Calculated properties

FeAl [P4/mmm] by r2SCAN → atomic volume 12.8 Å³/atom; vs experiment: FeAl (Pm-3m): volume = 12.32 Å³/atom (diffraction)
Zr<sub>2</sub>CO<sub>2</sub> [P2<sub>1</sub>/m] by r2SCAN+rVV10 → formation energy per atom -2.62 eV/atom
BaMn<sub>2</sub>P<sub>2</sub> [I4/mmm] by r2SCAN+rVV10 → magnetic moment 0.00 μB per atom
LiBa<sub>4</sub>GaSb<sub>4</sub> [I222] by HSE06 with spin-orbit coupling → calculated VBM–CBM gap 0.66 eV
(201)-oriented Sc<sub>6</sub>Mn<sub>3</sub>Ni<sub>6</sub>RuGa<sub>2</sub> surface [C2/m] by r2SCAN → surface energy γ 1.83 J m-2
Ba<sub>3</sub>HfO<sub>5</sub> [Immm] by r2SCAN → atomic volume 17.9 Å³/atom
SrV<sub>2</sub>O<sub>4</sub>Se<sub>2</sub> [P4mm] by r2SCAN → largest local moment 0.83 Bohr magnetons, μ_0M_s 0.00 T, unsigned degree of spin polarisation at E<sub>F</sub> 0.00 %, energy gain of the FM state over the most stable alternative spin configuration -143 meV per magnetic atom
rock-salt ZrC [Fm-3m] by r2SCAN → theoretical density 6.56 g/cc, decomposition energy ΔE<sub>d</sub> (compound minus competing phases) -65 meV per atom, cohesive energy per atom 7.65 eV/atom, DOS at the Fermi level 0.13 per eV per atom; vs experiment: density = 6.5 g/cm³, cohesive energy = 7.79 eV per atom (NaCl type)
FeVO4 [P-421m] by r2SCAN+U → formation energy per atom -1.99 eV/atom; vs experiment: FeVO4 (P-1): formation enthalpy = -277.72 kcal/mol, or -2.0072 eV/atom (298 K)
RuAl<sub>2</sub>Ge [Pna2<sub>1</sub>], NM calculation by r2SCAN → formation energy per atom -0.36 eV/atom
Sr<sub>3</sub>YCu<sub>8</sub>O<sub>16</sub> [P-4] by r2SCAN → K<sub>0</sub> 136 GPa
NiTiB<sub>6</sub>N<sub>6</sub>F<sub>6</sub> [P-3] by r2SCAN+rVV10 → magnetic moment 0.00 μB per atom
Ba<sub>3</sub>Mn<sub>2</sub>As<sub>2</sub>Te<sub>2</sub> [R-3m] by r2SCAN+rVV10 → formation energy per atom -1.38 eV/atom
Cu2S [Cmcm], no spin by r2SCAN+rVV10 → atomic volume 15.8 Å³/atom; vs experiment: Cu2S (P43212): volume = 15.02 Å³/atom (diffraction)
Zr<sub>3</sub>Nb<sub>4</sub>N<sub>8</sub> [P2/m] by r2SCAN → calculated VBM–CBM gap 0.00 eV
V(AsO4)F [Pna21] by r2SCAN+U+rVV10 → magnetic moment 0.14 μB per atom
DyZr<sub>3</sub>N<sub>2</sub> [C2/m] by r2SCAN → atomic volume 17.4 Å³/atom
CoO [P63/mmc] by a study of an altermagnet's splitting in HSE06 (with r2SCAN+U's k-mesh correction) (remark: from a coarse k-mesh) → average altermagnetic splitting ⟨ΔE⟩ from HSE06 0.068 eV
YHf3N3 [P2/m] by r2SCAN → atomic volume 14.0 Å³/atom
Fe<sub>4</sub>CoAl<sub>4</sub>Si [Pm], double counting: fixed, bands: pbesol, kelvin: 600 by PBEsol+DMFT at 600 K with a fixed double counting → relative DMFT spectral weight of the magnetic ions at the poorer gap edge (taken as 0 for no gap or a gap set by a wide band) 0.00 %
(102)-oriented V<sub>2</sub>P surface [Amm2] by r2SCAN → surface energy γ 1.89 J m-2
Sr2CoPdO4 [Pm] by r2SCAN+U → atomic volume 14.9 Å³/atom
BaCoRuO<sub>5</sub> [P4<sub>2</sub>/mmc] by r2SCAN → maximal altermagnetic spin-splitting energy 0.57 eV, average altermagnetic spin splitting 0.142 eV, energy of the lowest non-altermagnetic order relative to the lowest altermagnetic order 6.6 meV per magnetic atom
Sc<sub>2</sub>Mn<sub>3</sub>Si [P6<sub>3</sub>/mmc], double counting: fixed, bands: r2scan, kelvin: 300 by r2SCAN+DMFT at 300 K with a fixed double counting, paramagnetic → charge gap of the paramagnetic DMFT solution 0.0 eV, largest persistent on-site moment along one axis in the paramagnetic DMFT solution 0.54 Bohr magnetons, largest DMFT instantaneous on-site magnetic moment (z component) 2.29 Bohr magnetons
InAlNbSe<sub>5</sub> [Pc] by r2SCAN+rVV10 → magnetic moment 0.00 μB per atom
Ba<sub>2</sub>Au [P4/nmm] by r2SCAN → theoretical density 5.39 g/cc, cohesive energy per atom 3.03 eV/atom, DOS at the Fermi level 0.669 per eV per atom
ZnHf<sub>2</sub>O<sub>5</sub> [Pnma] by r2SCAN → theoretical density 8.29 g/cc, decomposition energy ΔE<sub>d</sub> (compound minus competing phases) 90 meV per atom, cohesive energy per atom 6.72 eV/atom
NiSe<sub>2</sub> [R-3m] by r2SCAN+rVV10 → atomic volume 20.0 Å³/atom; vs experiment: NiSe2 (Pa-3): volume = 17.67 Å³/atom (diffraction)
(102)-oriented Co<sub>2</sub>Rh surface [Pnma] by r2SCAN → work function φ 4.78 eV
AlTiTaO<sub>6</sub> [P321] by r2SCAN → formation energy per atom -3.23 eV/atom
MnCo<sub>2</sub>ZnAl<sub>4</sub> [R-3m] by r2SCAN → theoretical density 5.65 g/cc, decomposition energy ΔE<sub>d</sub> (compound minus competing phases) 124 meV per atom, cohesive energy per atom 3.82 eV/atom, DOS at the Fermi level 0.36 per eV per atom
BiInWSe<sub>5</sub> [P-1] by r2SCAN+rVV10 → formation energy per atom -0.54 eV/atom